crystal; symmetry; case; functional; remark; result; expt.
LaPdGa; #187; In_Ga, 1 out of 12; SevenNet-0 (machine-learned potential); doubtful: it relaxed to a cell whose proportions differ from the given one's by over 8%; ΔE_sub 0.28 eV; -
tausonite (STO); -; As_O, 1 out of 24; r²SCAN+rVV10; doubtful: the cell's symmetry or starting geometry may have kept it from a lower structure; ΔE_sub 9.81 eV; -
Al4B3P3As4; #160; neutral V_As (site 3 of 4), 56-atom host supercell; DFT-r2SCAN; -; "net magnetic moment of the simulation cell (spin only) 1 Bohr magnetons; largest on-site spin moment 0.376 Bohr magnetons"; -
Ta2MoZn2; #127; -; PET-OMAD-S (machine-learned potential); -; "C44 123.4 GPa; maximum zone-centre phonon frequency ω_max of the modelled cell 325.6 cm^-1; Poisson's ratio (Voigt–Reuss–Hill average) 0.335; longitudinal sound speed in the polycrystalline material 4.826 km/s; transverse acoustic velocity v_T in polycrystalline form 2.406 km/s; Debye temperature from elastic constants 323.7 K"; -
ZrPd2In; P4/mmm; -; DFT-HSE06; -; "electronic DOS in a window of about ±0.2 eV centered on the Fermi energy 0.414 states/eV per atom; Fermi velocity averaged over the Fermi surface 4.694 10⁵ m/s"; -
chalcopyrite silver indium telluride; -; Rh_Ag, 1 out of 10; r²SCAN+D3(BJ); -; ΔE_sub 1.26 eV; -
W2Ru4IrPt; #38; -; DFT-r2SCAN; -; average volume per atom 14.2 Å³ per atom; -
La2PtN2; Fmmm; -; DFT-r2SCAN; -; average volume per atom 17.8 Å³ per atom; -
LaIr4B4; P42/n; -; DFT-r2SCAN; -; "lattice parameter a 7.718 Å; lattice constant c 3.959 Å; ρ 13.39 g/cm³; mean nearest-neighbor separation 2.094 Å; minimum distance between any two atoms 1.878 Å"; a = 7.672, c = 3.974 Å (diffraction)
B20 RuGe; P213; -; PET-OMAD-S (machine-learned potential); -; average volume per atom 14.0 Å³ per atom; -
Cs5CuBi2; #166; neutral V_Bi, 32 atoms per supercell, pure elements as reference; SevenNet-0+D3(BJ) (machine-learned potential); -; energy of formation 1.64 eV; -
KInTe2; #140; neutral Te_In, 32-atom host supercell; DFT-HSE06; -; "net magnetic moment of the simulation cell (spin only) 1 Bohr magnetons; largest on-site spin moment 0.314 Bohr magnetons"; -
HfTa3C2; #164; -; DFT-PBEsol; -; "electronic DOS in a window of about ±0.4 eV centered on the Fermi energy 0.540 states/eV per atom; arithmetic mean of the Voigt and Reuss shear moduli 104.2 GPa; isotropic Young's modulus in the Voigt–Reuss–Hill (VRH) scheme 271.6 GPa; C11 469.6 GPa; C12 116.8 GPa; C13 109.5 GPa"; -
TaWGe2Si2; #123; -; DFT-PBEsol; -; "electronic DOS in a window of about ±0.2 eV centered on the Fermi energy 0.246 states/eV per atom; arithmetic mean of the Voigt and Reuss shear moduli 156.3 GPa; isotropic Young's modulus in the Voigt–Reuss–Hill (VRH) scheme 370.0 GPa; C11 326.6 GPa; C12 141.6 GPa; C13 98.45 GPa"; -
Ta2MoCo9(0001) surface; #164; 6.2 Å thick film; DFT-PBEsol; -; magnetic moment 0.50 μB/atom; -
TaWN; P31m; S substituting for N (site 2 of 2), 1 in 9; r²SCAN+SOC; -; ΔE_sub 3.40 eV; -